Simulation summary

According to WC, monoclinic HfMo2N3 in Cm (remark: doubtful: it includes the strain energy of another functional's geometry) has a ΔE relative to the C2/m ordered structure (33% unlike pairs) of -30.42 meV atom⁻¹.
At the GFN1-xTB (tight binding) level, CuPt-ordered GaAlAs2 in R3m (ε_[1-100] = +3%, uniaxial) shows an average volume per atom of 23.1 Å3/atom.
According to SevenNet-l3i5 (machine-learned potential), orthorhombic SrBiCuO3 in Cmcm has a formation energy of -1.32 eV per atom.
At the PBEsol level, rhombohedral MgZnO2 in R-3m (ε_[0001] = -3%, uniaxial) shows a static ε_r of 15.1.
At the PBE level, orthorhombic SnSi2CGe2 in Imm2 shows a near-Fermi-level density of states (DOS, window half-width ≈ 0.2 eV) of 0.220 states/eV per atom.
Experimentally, SiO2 (amorphous) has an electron mass of 0.5 m_e (film, tunnelling effective mass, thermally grown thin oxide, Fowler-Nordheim tunnelling). According to r²SCAN+D3(BJ), orthorhombic tridymite (SiO2) in C2221 (ε_[010] = +4.5%, uniaxial) has an effective mass of electrons of 0.55 m_0.
In experiments on unstrained MgTe (β, wurtzite, P63mc), the band gap is 3.49 eV (direct). According to HSE06@PBE, wurtzite MgTe (biaxially strained by +3% in the (10-10) plane, cell otherwise fixed) has a theoretical band gap of 2.78 eV.
According to SevenNet-0 (machine-learned potential), Au2Cu2In3Sn in Pmm2 has a bulk modulus B of 65 GPa.
According to PBEsol, trigonal Ag2Al3 in P-3m1 has a near-Fermi-level density of states (DOS, window half-width ≈ 0.2 eV) of 0.344 states/eV per atom.
According to PBEsol, InGa4BN6 in P3m1 has an average volume per atom of 11.1 Å3/atom.
At the PBEsol level, rhombohedral CrNbCSi in R3m shows an average volume per atom of 12.2 Å3/atom.
Measurements on Ba2ScTaO6 (Fm-3m) find a band gap of 4.66 eV (powder, diffuse reflectance). At the HSEsol level, tetragonal Ba2ScTaO6 in P4/mmm shows a theoretical band gap of 2.30 eV.